DFT results

Formula	Symmetry	Case	Functional	Remark	Result	experiment
TiNi<sub>5</sub>	F-43m, #216	-	DFT-LDA	-	heat of formation -0.26 eV/atom	-
Ta	Im-3m	-	GGA-PBE	-	mean density of states in a window of roughly ±0.2 eV centred on E<sub>F</sub> 1.346 states/eV per atom; mean carrier speed at the Fermi energy 5.889 10⁵ m/s	-
CdIn<sub>2</sub>GeO<sub>6</sub>	R3, #146	-	HSE06@PBE	-	theoretical minimum direct band gap 2.743 eV	-
NaLiMn<sub>4</sub>S<sub>8</sub>	F-43m, #216	+1% biaxial strain in the (110) plane	PET-OMat-S (machine-learned potential)	-	volume per atom 18.8 Å^3/atom	-
ErNiBi	F-43m	on the lattice of ScNiBi	GGA-PBEsol	doubtful	mean density of states in a window of roughly ±0.2 eV centred on E<sub>F</sub> 1.549 states/eV per atom; spin polarization near E<sub>F</sub> -83.73 %	-
GeSi<sub>5</sub>N<sub>8</sub>	I-4, #82	-	GFN1-xTB (tight binding)	-	volume per atom 10.7 Å^3/atom	-
Cd<sub>4</sub>S<sub>2</sub>TeSe	P1, #1	-	r²SCAN	-	CBM effective mass 0.12 mₑ	-
HfZrO<sub>4</sub>	P-4m2, #115	-1.2% biaxial strain in the (001) plane	BLYP	-	strain energy per atom 5.882 meV per atom; mean in-plane stress (negative in compression) -6.415 GPa	-
Zn<sub>3</sub>SiTe	Pmmm, #47	-	PET-MAD-S 1.6 (machine-learned potential)	doubtful: it relaxed to a cell whose proportions differ from the given one's by over 8%	lowest ω<sub>opt</sub>(Γ) (< 0 if imaginary) -119.7 1/cm	-
BAlNSb	Pmm2, #25	at 12 GPa	GGA-PBEsol	-	volume per atom 13.0 Å^3/atom	-
In<sub>3</sub>GaS<sub>4</sub>	P3m1, #156	-	PBE+D3(BJ)	-	volume per atom 24.9 Å^3/atom	-
Sn<sub>4</sub>Ge<sub>7</sub>Si	P3m1, #156	+0.8% biaxial strain in the (0001) plane	GFN1-xTB (tight binding)	-	strain energy per atom 1.084 meV per atom; mean in-plane stress (negative in compression) 0.803 GPa	-
MgZnO<sub>2</sub>	Pmn2<sub>1</sub>, #31	at 5 GPa	HSE06@PBE	-	theoretical band gap 3.79 eV	MgZnO2 (alloy, P63mc): band gap = 4.5 eV (film)
Ag<sub>3</sub>AuCu<sub>2</sub>Sn<sub>2</sub>	Amm2, #38	at 15 GPa	MACE-MPA-0 (machine-learned potential)	-	volume per atom 15.8 Å^3/atom	-
YBa<sub>2</sub>Cu<sub>3</sub>O<sub>7</sub>	Pmmm, #47	-1% uniaxial strain along [100]	PET-MAD-S 1.6 (machine-learned potential)	-	strain energy per atom 0.745 meV per atom; axial stress under uniaxial loading (tensile positive) -1.855 GPa	-
GeSiSb<sub>2</sub>O	Cc, #9	+2% uniaxial strain along [001]	GGA-PBEsol	-	unit cell dimension a 11.28 Å; length of lattice vector b 6.539 Å; c 6.569 Å; ρ<sub>calc</sub> 4.939 g/cm3; nearest-neighbor distance averaged over all atoms 2.081 Å; shortest bond length from O to its first coordination sphere 1.657 Å	-